Calculated properties

Task: estimate the PET-OMat-S (machine-learned potential) result for orthorhombic ordered Ta<sub>0.5</sub>Nb<sub>0.5</sub>As in #44 (ε<sub>biax</sub> = +2.4% in the (001) plane, all other strains zero).
Answer: energy relative to the unstrained cell 25.28 meV/atom and mean in-plane stress, positive in tension 9.001 GPa

Q: What does MN12-L give for tetragonal Ti<sub>5</sub>ZnTl<sub>2</sub> in #139?
A: The density of states within about 0.2 eV of the Fermi level is 0.980 states/eV per atom.

Task: estimate the PET-OMat-S (machine-learned potential) result for orthorhombic ordered In<sub>0.2</sub>Ga<sub>0.8</sub>Sb<sub>0.4</sub>As<sub>0.6</sub> in #44.
Answer: bulk modulus 50 GPa

Task: estimate the rVV10 result for 1T-palladium diselenide (starting from the octahedral 1T polytype).
Answer: volume 21 Å³ per atom
As measured, PdSe2 (Pbca) has a volume of 21.20 Å³/atom (diffraction).

Task: estimate the HSE12s result for hexagonal Ba<sub>6</sub>InBiSb in #174.
Answer: computed band gap 0.0 eV

Task: estimate the PBEsol+DMFT result for 2H-MoTe2 in P63/mmc.
Answer: largest lasting moment of a d shell in the paramagnet 0.000 μB and largest instantaneous moment of a d shell 1.786 μB

Task: estimate the HSE06 result for Mg6SSeTe4 in P3m1, #156.
Answer: mean electron effective mass 0.25 electron masses

Q: What does PET-OMat-S (machine-learned potential) give for In4GaP5 in I-4?
A: The shear modulus (Hill average) is 34.10 GPa, the Young's modulus (Hill average) is 86.32 GPa, the elastic constant C11 is 99.43 GPa, the elastic constant C12 is 38.58 GPa, the elastic constant C13 is 46.43 GPa and the elastic constant C33 is 91.43 GPa.

Task: estimate the evGW@r2SCAN result for Au2HgSiSSe3 in Cm.
Answer: computed smallest direct gap 1.247 eV

Q: What does PBE+U give for hexagonal Li<sub>4</sub>Eu<sub>4</sub>GaSn<sub>3</sub> in #186?
A: The volume is 27 Å³ per atom.

Task: estimate the PET-MAD-S 1.6+D3(BJ) (machine-learned potential) result for XeF2 in I4/mmm (-1.5% uniaxial strain along [001]).
Answer: volume 20 Å³ per atom

Q: What does r2SCAN+D3(BJ) give for orthorhombic C<sub>2</sub>HCl<sub>5</sub> in #62?
A: The volume is 21 Å³ per atom.